First-principles data

Compound & Space group & Method & Remark & Highest zone-center phonon [cm-1] & experimental value \\
\hline
tausonite (TiSrO$_{3}$) & - & PBE+D3 & without LO-TO splitting & 529 & highest zone-centre phonon 546 cm⁻¹ (cubic perovskite, earlier experimental reports) \\
Cs$_{2}$SO$_{4}$ & No. 62 & r2SCAN+D4 & without LO-TO splitting & 1136 & - \\
1T-VSe$_{2}$ & No. 164 & vdW-DF2 & without LO-TO splitting & 262 & - \\
FeSb$_{2}$O$_{4}$ & No. 135 & r2SCAN+D4 & without LO-TO splitting & 713 & highest zone-centre phonon 709 cm⁻¹ (polarised Raman) \\
zinc-blende AlP & - & GGA-PBE & without LO-TO splitting & 427 & zone-centre TO phonon 439.4 cm⁻¹ (zincblende, single crystal) \\
Ti$_{3}$Na$_{2}$O$_{7}$ & No. 11 & DFT-LDA & without LO-TO splitting & 913 & - \\
NiO & Fm-3m & optB86b-vdW & without LO-TO splitting & 358 & highest zone-centre phonon 399 cm⁻¹ (at room temperature, by infrared reflectivity, on a single crystal) \\
ZrRb$_{2}$F$_{6}$ & No. 164 & rev-vdW-DF2 & without LO-TO splitting & 564 & - \\
zinc-blende CdTe & - & PET-OMat, harmonic, on a structure that the potential relaxed and DFT didn't & without LO-TO splitting & 130 & highest zone-centre phonon 141 cm⁻¹ (Raman scattering) \\
delafossite FeCuO$_{2}$ & No. 166 & RPBE & without LO-TO splitting & 602 & highest zone-centre phonon 692 cm⁻¹ (delafossite 3R rhombohedral, single crystal, 300 K, polarized micro-Raman) \\
monoclinic W$_{2}$LuKO$_{8}$ & - & vdW-DF3-opt2 & without LO-TO splitting & 915 & - \\
rutile-type RuO$_{2}$ & - & PBE+D3 & without LO-TO splitting & 698 & highest zone-centre phonon 716 cm⁻¹ (rutile, single crystal, B2g, highest of Raman-active modes only, Raman scattering) \\
AlTi$_{2}$C MAX phase & No. 194 & RPBE & without LO-TO splitting & 628 & - \\
cubic PbF$_{2}$ & - & B3LYP & without LO-TO splitting & 239 & highest zone-centre phonon 257 cm⁻¹ (300 K, Raman scattering) \\
ZrSiS & No. 129 & MS2 & without LO-TO splitting & 348 & highest zone-centre phonon 347 cm⁻¹ (tetragonal PbFCl-type, single crystal, 300 K, Raman spectroscopy) \\
orthorhombic PdSe$_{2}$ & - & r2SCANh & without LO-TO splitting & 278 & highest zone-centre phonon 271.5 cm⁻¹ (orthorhombic puckered pentagonal layered, 300 K, Raman) \\
SbSeI & Pnma & GGA-PBEsol & without LO-TO splitting & 207 & SbSeI (Pnma): highest zone-centre phonon 207 cm⁻¹ (film, Raman) \\
wurtzite ZnO & P63mc & optB86b-vdW & without LO-TO splitting & 525 & highest zone-centre phonon 551.7 cm⁻¹ (single crystal, 10 K, inelastic neutron scattering) \\
B1 PbS & - & BEEF-vdW & without LO-TO splitting & 27 & highest zone-centre phonon 65.04 cm⁻¹ (300 K, zone-centre TO phonon) \\
rock-salt RbCl & - & PBE0 & without LO-TO splitting & 106 & RbCl (Fm-3m): highest zone-centre phonon 118 cm⁻¹ (film, far-infrared transmission) \\
EuPd2Si2 & I4/mmm & HSE & without LO-TO splitting & 331 & highest zone-centre phonon 339 cm⁻¹ (tetragonal ThCr2Si2-type, single crystal, 300 K, Raman scattering) \\
arcanite (K$_{2}$SO$_{4}$) & - & RPBE & without LO-TO splitting & 1097 & highest zone-centre phonon 1146 cm⁻¹ (powder, Raman) \\
Ba2CuTeO6 & C2/m & RPBE & it relaxed far from the starting structure; without LO-TO splitting & 617 & - \\
perovskite CuKF$_{3}$ & No. 140 & r2SCAN-L & without LO-TO splitting & 473 & - \\